Computed values

BaSr2Hg3 (space group P-3m1) | PBEsol | average volume per atom 31.5 A^3/atom
YC<sub>2</sub> (space group P6/mmm) | PBEsol | average volume per atom 9.7 A^3/atom [measured: YC2 (I4/mmm): volume = 13.95 Å³/atom (diffraction)]
MgS (space group P6<sub>3</sub>mc) | PET-OMAD-S (machine-learned potential) | average volume per atom 22.5 A^3/atom [measured: MgS (Fm-3m): volume = 17.61 Å³/atom (diffraction)]
MgCN<sub>2</sub> (space group R-3m) | r2SCAN | average volume per atom 10.8 A^3/atom
quartz (SiO<sub>2</sub>) (space group P3<sub>1</sub>21), -1.5% biaxial strain in the (0001) plane | PBEsol | average volume per atom 12.5 A^3/atom [measured: unstrained SiO2 (P3221): volume = 12.57 Å³/atom (diffraction)]
Ru2RhAg (space group P3m1) | PBEsol | average volume per atom 14.2 A^3/atom
CuAu-ordered GaAlN2 (space group P-4m2) | RPBE | average volume per atom 11.3 A^3/atom
rhombohedral NbLiO<sub>3</sub> (space group R3c), at 8 GPa | PET-OMAD-S (machine-learned potential) | average volume per atom 9.9 A^3/atom [measured: NbLiO3 (R3c) at ambient pressure: volume = 10.63 Å³/atom (293 K, diffraction)]